First-principles data

Calculations on Cd3AsClI2 (Pm) (on the lattice of Cd3SbClI2) with DFT (r2SCAN) yield a computed E_gap of 1.25 eV.
Calculations on Ga3AlAs2Sb2 (Pmm2) (+0.8% biaxial strain in the (100) plane) with TM yield a cell volume per atom of 25.7 Å3/atom.
With DFT (PBEsol), we obtain for trigonal magnesium aluminum germanide (MgAl2Ge2) (P-3m1) a lowest Γ-point phonon frequency excluding acoustic modes (imaginary reported as negative) of 92.68 cm^-1.
With hybrid DFT (HSE06), we obtain for tetragonal Sb4BNAs4 (I-4) a formation energy from the elements of 0.29 eV atom⁻¹.
Calculations on orthorhombic InSBr (Pmn21) with r²SCAN+D4 yield a cell volume per atom of 29.5 Å3/atom.
Calculations on monoclinic Al2Te3Se2 (Cm) with PET-OMAD-S (machine-learned potential) yield a formation energy from the elements of -0.33 eV atom⁻¹.
Calculations on Sc2P (P4/nmm) (on the lattice of Sc2As) with DFT (PBEsol) yield a (ρλ)_c of 81.89 10⁻¹⁶ Ω m².
Calculations on cubic TiTaNbAl intermetallic (F-43m) with DFT (PBEsol) yield a bulk modulus of 162 GPa.
Calculations on tetragonal MgZr2Au intermetallic (P4mm) (on the lattice of MgZr2Rh) with hybrid DFT (HSE06) yield a computed E_gap of 0.00 eV.
Calculations on tetragonal Ti6CoCuRh4 intermetallic (I4/mmm) with DFT (PBEsol) yield a DOS near E_F (about ±0.4 eV) of 1.163 states/eV per atom, a spin polarization P close to the Fermi level of 6.22 % and a highest Γ-point phonon frequency of the simulation cell of 277.1 cm^-1.
With DFT (r2SCAN), we obtain for tetragonal strontium lead phosphide (SrPbP) (P4/nmm) a cell volume per atom of 30.2 Å3/atom.
Calculations on tetragonal TaMoRu4Rh2 intermetallic (P4/mmm) with PET-OMat-S (machine-learned potential) yield a formation energy from the elements of -0.21 eV atom⁻¹.
Calculations on monoclinic Ta2VCN2 (Pm) with DFT (PBEsol) yield a formation energy from the elements of -0.88 eV atom⁻¹.
Calculations on trigonal CaLa3Al8 intermetallic (P3m1) with DFT (r2SCAN) yield a computed E_gap of 0.00 eV.
With GFN1-xTB (tight binding), we obtain for tetragonal Si5CGe4 (I-4m2) (at 12 GPa) a lowest Γ-point phonon frequency excluding acoustic modes (imaginary reported as negative) of 40.59 cm^-1.
With GAM, we obtain for orthorhombic barium sulfide (BaS2) (Immm) (+1.2% biaxial strain in the (010) plane) a lowest Γ-point phonon frequency excluding acoustic modes (imaginary reported as negative) of 88.03 cm^-1.
Calculations on orthorhombic calcium iron cobalt silicide (Ca2FeCo3Si4) (C222) with DFT-LDA yield a computed E_gap of 0.00 eV.
With DFT-LDA, we obtain for tetragonal SrMg2La intermetallic (P4/mmm) a DOS near E_F (about ±0.2 eV) of 0.901 states/eV per atom.
With HSE12, we obtain for cubic antiperovskite Na3TeH a computed E_gap of 3.82 eV.
With DFT (PBEsol), we obtain for rhombohedral hafnium platinum nickel germanide (Hf4Pt3NiGe4) (R3m) a bulk modulus of 161 GPa.
With MACE-MPA-0 (machine-learned potential), we obtain for Mn4Pt3Ni (P4/mmm) a bulk modulus of 181 GPa.
With PET-MAD-S 1.6+D3(BJ) (machine-learned potential), we obtain for tetragonal aluminum antimonide (AlSb) (P42/mnm) (-1.5% uniaxial strain along [110]) a mean phonon thermal conductivity κ_ph at a temperature of 300 K of 15.19 W m-1 K-1, a lattice thermal conductivity perpendicular to the c axis at room temperature of 12.94 W m-1 K-1, a lattice thermal conductivity in the c direction at room temperature of 19.69 W m-1 K-1 and a Tr(κ_L)/3 at room temperature with zero isotopic mass variance of 15.41 W m-1 K-1. Measurements on AlSb (F-43m) find a thermal conductivity of 60 W/(m K) (298 K, undoped). Measurements on unstrained AlSb (F-43m) find a thermal conductivity of 56 W/(m K) (300 K) and a thermal conductivity of 0.6 W/(cm K), or 60 W/(m K) (298 K, lattice part).
Calculations on monoclinic Ga3AlSb3As (Pm) with TASK yield a harmonic mean of the directional hole effective masses of 0.122 m_e.
Calculations on rhombohedral Mg2SbN (R-3m) (on the lattice of Mg2BiN) with SCAN+rVV10 yield a DOS near E_F (about ±0.2 eV) of 0.127 states/eV per atom.